{"compound": "Lu4Hf3O12", "space_group": "P-1, #2", "method": "HSE06", "calculated least direct gap [eV]": 6.21, "calculated band gap with spin-orbit coupling [eV]": 6.18}
{"compound": "Sr3Bi2Se6", "space_group": "C2/m, #12", "method": "HSE06", "calculated least direct gap [eV]": 1.38, "calculated band gap with spin-orbit coupling [eV]": 0.96}
{"compound": "KNbO3 (potassium niobate)", "space_group": "R-3, #148", "experimental value": "KNbO3 (Amm2): density = 4.64 g/cm³ (298 K)", "method": "HSE06", "calculated least direct gap [eV]": 5.66, "calculated band gap with spin-orbit coupling [eV]": 5.56, "density [g/cm³]": 3.93, "energy above competing phases [meV/atom]": -56}
{"compound": "Cd5Ga2Se8", "space_group": "I-4m2, #119", "method": "HSE06", "calculated least direct gap [eV]": 1.78}
{"compound": "Sr2MgTi3O9", "space_group": "P4/mmm, #123", "method": "HSE06", "calculated least direct gap [eV]": 3.80, "calculated band gap with spin-orbit coupling [eV]": 3.37}
{"compound": "ZrGe2O6", "space_group": "P-31m", "method": "HSE06", "calculated least direct gap [eV]": 5.50}
{"compound": "orthorhombic lanthanum gallate", "space_group": "Pnma, #62", "experimental value": "band gap = 4.4 eV", "method": "HSE06", "calculated least direct gap [eV]": 5.59}
{"compound": "In4Te3 (tetraindium tritelluride)", "space_group": "Pnnm, #58", "experimental value": "band gap = 0.46 eV, band gap = 0.48 eV", "method": "HSEsol", "calculated least direct gap [eV]": 0.52, "calculated band gap with spin-orbit coupling [eV]": 0.47, "density [g/cm³]": 6.38, "energy above competing phases [meV/atom]": 11}
{"compound": "beta-germanium disulfide", "method": "HSE06", "calculated least direct gap [eV]": 3.47}
{"compound": "double perovskite Sr2CoNbO6", "space_group": "Fm-3m, #225", "method": "r²SCAN+U", "calculated least direct gap [eV]": 2.46}
{"compound": "MgIn2GeN4", "space_group": "Pmn21, #31", "method": "HSE06", "calculated least direct gap [eV]": 2.10}
{"compound": "Ga2Te3 (gallium(III) telluride)", "space_group": "Cc, #9", "experimental value": "Ga2Te3 (F-43m): band gap = 1.1 eV (298 K); Ga2Te3 (cubic, F-43m): density = 5.57 g/cm³ (298 K)", "method": "HSE06+D3", "calculated least direct gap [eV]": 1.41, "calculated band gap with spin-orbit coupling [eV]": 1.07, "density [g/cm³]": 5.85, "energy above competing phases [meV/atom]": -9}
{"compound": "Ag8Ta(BC4N4)7(CN)4", "space_group": "R3, #146", "method": "HSE06", "calculated least direct gap [eV]": 2.54}
{"compound": "Gd2Ni2O5", "space_group": "P4/mmm, #123", "method": "r²SCAN+U", "calculated least direct gap [eV]": 1.71, "calculated band gap with spin-orbit coupling [eV]": 1.09}
{"compound": "Li2ZrTeO6", "space_group": "R3", "method": "HSE06", "calculated least direct gap [eV]": 5.21}
{"compound": "ZnAl2Te4 (zinc aluminum telluride)", "space_group": "I-42m, #121", "method": "HSE06", "calculated least direct gap [eV]": 2.27, "calculated band gap with spin-orbit coupling [eV]": 1.92}